Simulation summary

Crystal; Space group; Case; Functional; Result; measured
CuSbSe; Pmn2_1; -; r2SCAN meta-GGA; "length of lattice vector a 3.847 Å; b-axis lattice constant 5.267 Å; cell length c 6.332 Å; calculated density 6.841 g/cc; average nearest-neighbor distance 2.570 Å"; -
CdAlSiN3; P2_1; +1.5% (100) biaxial strain; HSE06 hybrid DFT; "length of lattice vector a 5.539 Å; b-axis lattice constant 5.125 Å; cell length c 5.543 Å; calculated density 5.036 g/cc; average nearest-neighbor distance 1.853 Å; minimum first-shell distance around Al 1.874 Å"; -
Ba3V2O8; R-3m; -; r2SCAN meta-GGA; "length of lattice vector a 5.790 Å; cell length c 21.34 Å; calculated density 5.160 g/cc; average nearest-neighbor distance 1.929 Å; minimum first-shell distance around O 1.698 Å; longest O–neighbour distance in the first coordination sphere 1.715 Å"; a = 5.78, c = 21.34 Å (single crystal, 298 K), density 5.14 g/cm³
HfSSe; P-3m1; -; r2SCAN+rVV10; "length of lattice vector a 3.690 Å; cell length c 12.10 Å; calculated density 6.740 g/cc; average nearest-neighbor distance 2.584 Å"; a = 3.694 Å (CdI2 type)
AlTe; R-3m; -; r2SCAN+D3(BJ); "length of lattice vector a 4.091 Å; cell length c 25.93 Å; calculated density 4.097 g/cc; average nearest-neighbor distance 2.607 Å; minimum first-shell distance around Al 2.541 Å; longest Al–neighbour distance in the first coordination sphere 2.674 Å"; -
orthorhombic BaNi2P4; -; -; r2SCAN meta-GGA; "length of lattice vector a 5.805 Å; b-axis lattice constant 6.389 Å; cell length c 6.624 Å; calculated density 5.119 g/cc; average nearest-neighbor distance 2.359 Å"; a = 6.62, b = 6.47, c = 5.785 Å (quoted from the structure determination of Keimes et al., on the paper's own axes)
V5Ir; Cmmm; -; r2SCAN meta-GGA; "length of lattice vector a 4.297 Å; b-axis lattice constant 12.52 Å; cell length c 2.955 Å; calculated density 9.342 g/cc; average nearest-neighbor distance 2.540 Å"; -
SrLaAg2Ge2; P-3m1; -; r2SCAN meta-GGA; "length of lattice vector a 4.491 Å; cell length c 8.587 Å; calculated density 6.503 g/cc; average nearest-neighbor distance 2.838 Å"; -
ScAuCu; P4/mmm; -; r2SCAN meta-GGA; "length of lattice vector a 3.413 Å; cell length c 8.557 Å; calculated density 10.18 g/cc; average nearest-neighbor distance 2.765 Å; average distance from Cu to its 10 nearest neighbors 2.790 Å"; -
Ca2Mg3Pd2; C2/m; +2% (001) biaxial strain; r2SCAN meta-GGA; "length of lattice vector a 10.80 Å; b-axis lattice constant 4.379 Å; cell length c 7.577 Å; calculated density 3.732 g/cc; average nearest-neighbor distance 2.834 Å; minimum first-shell distance around Ca 3.056 Å"; -
SbBr3; P-1; -; rVV10; "length of lattice vector a 6.758 Å; b-axis lattice constant 7.055 Å; cell length c 7.059 Å; calculated density 4.386 g/cc; average nearest-neighbor distance 2.788 Å; minimum first-shell distance around Br 2.782 Å"; SbBr3 (phase not stated): density 4.3 g/cm³ (298 K)
hexagonal Ga2S3; -; -1% (0001) biaxial strain; r2SCAN meta-GGA; "length of lattice vector a 6.412 Å; cell length c 18.20 Å; calculated density 3.622 g/cc; out-of-plane strain ε⊥ for the (0001) orientation 0.334 %"; "unstrained Ga2S3 (P61): a = 6.385, c = 18.04 Å (diffraction structure determination); unstrained Ga2S3 (β): density 3.63 g/cm³ (300 K)"
ferroelectric orthorhombic HfO2; -; -4.5% [001] uniaxial strain; r2SCAN meta-GGA; "length of lattice vector a 5.269 Å; b-axis lattice constant 5.060 Å; cell length c 4.811 Å; calculated density 10.90 g/cc; average nearest-neighbor distance 2.048 Å; minimum first-shell distance around O 2.025 Å"; unstrained HfO2 (phase not stated): density 10.108 g/cm³ (X-ray diffraction)
Ta4Nb4NiPd3; I4mm; pressurized to 6 GPa; r2SCAN meta-GGA; "length of lattice vector a 4.590 Å; cell length c 18.36 Å; calculated density 12.65 g/cc; average nearest-neighbor distance 2.699 Å; minimum first-shell distance around Nb 2.770 Å; longest Nb–neighbour distance in the first coordination sphere 3.273 Å"; -
ordered In0.5Al0.5Sb; Pmmn; -; DFT (PBEsol); "length of lattice vector a 3.217 Å; b-axis lattice constant 5.819 Å; cell length c 10.52 Å; calculated density 6.497 g/cc; average nearest-neighbor distance 2.913 Å"; -
Y3Zn2In; P4/mmm; -; r2SCAN meta-GGA; "length of lattice vector a 3.571 Å; cell length c 11.24 Å; calculated density 5.936 g/cc; average nearest-neighbor distance 3.110 Å; average distance from Zn to its 14 nearest neighbors 3.307 Å"; -
LuTaO4; P2/c; +1.6% [010] uniaxial strain; HSE06 hybrid DFT; "length of lattice vector a 4.992 Å; b-axis lattice constant 5.768 Å; cell length c 5.218 Å; calculated density 9.298 g/cc; average nearest-neighbor distance 1.968 Å; minimum first-shell distance around Lu 2.197 Å"; "LuTaO4 (M'-type fergusonite, P2/a, P2/c): a = 5.237, b = 5.424, c = 5.058 Å (ceramic, P2/a setting, powder XRD, on the paper's own axes); unstrained LuTaO4 (phase not stated): density 9.75 g/cm³"
ordered CdS0.5Se0.5; P-4m2; +3% (110) biaxial strain; r2SCAN meta-GGA; "length of lattice vector a 4.220 Å; cell length c 6.187 Å; calculated density 5.078 g/cc; average nearest-neighbor distance 2.596 Å; minimum first-shell distance around Cd 2.575 Å; longest Cd–neighbour distance in the first coordination sphere 2.658 Å"; -
ZnAl2O4 spinel; Fd-3m; -0.75% uniaxial strain along [111]; r2SCAN meta-GGA; "length of lattice vector a 8.068 Å; calculated density 4.638 g/cc; average nearest-neighbor distance 1.913 Å; minimum first-shell distance around Zn 1.939 Å; longest Zn–neighbour distance in the first coordination sphere 1.945 Å; mean transverse strain ε_trans 0.165 %"; "unstrained ZnAl2O4 (gahnite, Fd-3m): density 4.62 g/cm³ (298 K, specific gravity); unstrained ZnAl2O4 (spinel, Fd-3m): a = 8.06 Å"
InAlPAs; R3m; -; r2SCAN meta-GGA; "length of lattice vector a 4.096 Å; cell length c 20.02 Å; calculated density 4.243 g/cc; average nearest-neighbor distance 2.433 Å"; -
ε-MoO3; -; -1.5% [001] uniaxial strain; r2SCAN+rVV10; "length of lattice vector a 3.913 Å; b-axis lattice constant 3.683 Å; cell length c 6.970 Å; calculated density 4.896 g/cc; average nearest-neighbor distance 1.755 Å; minimum first-shell distance around O 1.670 Å"; "MoO3 (P21/m): a = 3.954, b = 3.687, c = 7.095 Å (on the paper's own axes); unstrained MoO3 (molybdite, Pnma): density 4.71 g/cm³ (299 K, X-ray density)"
Zr2CN; P4mm; -; r2SCAN meta-GGA; "length of lattice vector a 3.287 Å; cell length c 13.95 Å; calculated density 6.887 g/cc; average nearest-neighbor distance 2.302 Å"; -
In2TiF6; C2/m; -; r2SCAN+rVV10; "length of lattice vector a 6.447 Å; b-axis lattice constant 7.339 Å; calculated density 4.285 g/cc; average nearest-neighbor distance 2.008 Å; lattice angle β of the conventional cell 110.8 degrees"; -
CuSnF6; P-1; -; HSE06 hybrid DFT; "length of lattice vector a 5.253 Å; b-axis lattice constant 5.369 Å; cell length c 5.449 Å; calculated density 4.271 g/cc; average nearest-neighbor distance 1.935 Å"; -
PtSeTe; P-3m1; -2.25% [1-100] uniaxial strain; r2SCAN+D3(BJ); "length of lattice vector a 3.844 Å; cell length c 10.37 Å; calculated density 9.909 g/cc; average nearest-neighbor distance 2.594 Å; minimum first-shell distance around Te 2.652 Å; longest Te–neighbour distance in the first coordination sphere 2.665 Å"; -
CsRb2InBr3Cl; Pm; -; r2SCAN meta-GGA; "length of lattice vector a 8.382 Å; b-axis lattice constant 4.893 Å; cell length c 8.441 Å; calculated density 3.516 g/cc; average nearest-neighbor distance 3.321 Å; lattice angle β of the conventional cell 108.8 degrees"; -
ordered Sn0.2Ge0.8; Imma; +1.2% (100) biaxial strain; r2SCAN meta-GGA; "length of lattice vector a 4.115 Å; b-axis lattice constant 4.194 Å; cell length c 29.70 Å; calculated density 5.302 g/cc; average nearest-neighbor distance 2.525 Å; minimum first-shell distance around Sn 2.628 Å"; -
Zr2Se; P6_3/mmc; +1.5% (11-20) biaxial strain; r2SCAN meta-GGA; "length of lattice vector a 3.538 Å; cell length c 12.52 Å; calculated density 6.489 g/cc; average nearest-neighbor distance 2.794 Å; minimum first-shell distance around Zr 2.794 Å; longest Zr–neighbour distance in the first coordination sphere 2.805 Å"; -
GaAlNP; R3m; -0.5% (0001) biaxial strain; r2SCAN meta-GGA; "length of lattice vector a 3.502 Å; cell length c 17.39 Å; calculated density 3.822 g/cc; average nearest-neighbor distance 2.030 Å; minimum first-shell distance around Ga 2.108 Å; longest Ga–neighbour distance in the first coordination sphere 2.322 Å"; -
LuNi2Si2; I4/mmm; -; r2SCAN meta-GGA; "length of lattice vector a 3.884 Å; cell length c 9.448 Å; calculated density 8.120 g/cc; average nearest-neighbor distance 2.415 Å; minimum first-shell distance around Lu 2.991 Å; longest Lu–neighbour distance in the first coordination sphere 3.058 Å"; -
orthorhombic SiSe2; -; pressurized to 1 GPa; r2SCAN+D3(BJ); "length of lattice vector a 5.793 Å; cell length c 5.797 Å; calculated density 3.932 g/cc; average nearest-neighbor distance 2.276 Å; minimum first-shell distance around Si 2.276 Å; longest Si–neighbour distance in the first coordination sphere 2.276 Å"; "SiSe2 (Ibam): a = 5.998, b = 9.669, c = 5.851 Å (diffraction, on the paper's own axes); SiSe2 (Ibam) at ambient pressure: density 3.65 g/cm³"
In4B2P3As3; P3m1; pressurized to 4 GPa; r2SCAN meta-GGA; "length of lattice vector a 3.871 Å; cell length c 19.55 Å; calculated density 5.227 g/cc; average nearest-neighbor distance 2.274 Å; ⟨d⟩ from the B site to its 4 NNs 2.215 Å"; -